Computed values

Compound	Symmetry	Case	Method	Result	measured
rhombohedral FeCd15Al4	R3	-	PBE	formation enthalpy 0.11 eV atom⁻¹	-
LaPd2Ge3	P6/mmm	-	r2SCAN	mean density of states in a window of roughly ±0.2 eV centred on EF 0.381 states/eV per atom	-
monoclinic Li4VO4F	Cc	-	r2SCAN	net spin moment 0.00 Bohr magnetons per atom	-
hexagonal Al4SbPS3	P-6m2	under 4 GPa	PBE+D3(BJ)	mean atomic volume 19.5 Å^3/atom	-
HfNi6Ge3Si3	P-6m2	-0.75% biaxial strain in the (0001) plane	PBEsol	cell length a 4.929 angstrom; c 7.691 angstrom; crystal density 8.547 g/cm^3; mean nearest-neighbour (NN) spacing 2.404 angstrom; minimum first-shell distance around Si 2.366 angstrom; largest Si–ligand distance in the first coordination shell 2.630 angstrom	-
Zr4Hf3N7	C2/m	-	PET-MAD-S 1.6 (machine-learned potential)	B0 215 GPa	-
hexagonal PdNiSi	P63/mmc	-	PBEsol	mean atomic volume 12.2 Å^3/atom	-
trigonal In4Te2SeS	P3m1	(0001)-plane biaxial strain: -1.5%	HSE06@PBE	computed minimum direct band gap 1.004 eV	-
tetragonal Sc3In2N5	I4/mmm	-	PET-OMAD-S (machine-learned potential)	Voigt–Reuss–Hill shear modulus 119.8 GPa; polycrystalline Young's modulus (Hill) 296.1 GPa; C11 376.2 GPa; C12 75.67 GPa; C13 118.4 GPa; C33 303.7 GPa	-
tetragonal Ti2PdZn	P4/mmm	(001)-plane biaxial strain: -1%	r2SCAN	mean density of states in a window of roughly ±0.2 eV centred on EF 1.000 states/eV per atom; Fermi velocity averaged over the Fermi surface 2.772 10⁵ m/s	-
cubic InPb2BiO6	Fm-3m	-	SevenNet-l3i5 (machine-learned potential)	mean atomic volume 15.3 Å^3/atom	-
delta-GaSe	P63mc	-	HSE06@PBE	computed Eg 1.55 eV	GaSe (P63mc): band gap = 3.5 eV (film, 1 layer, 77 K, scanning tunnelling spectroscopy)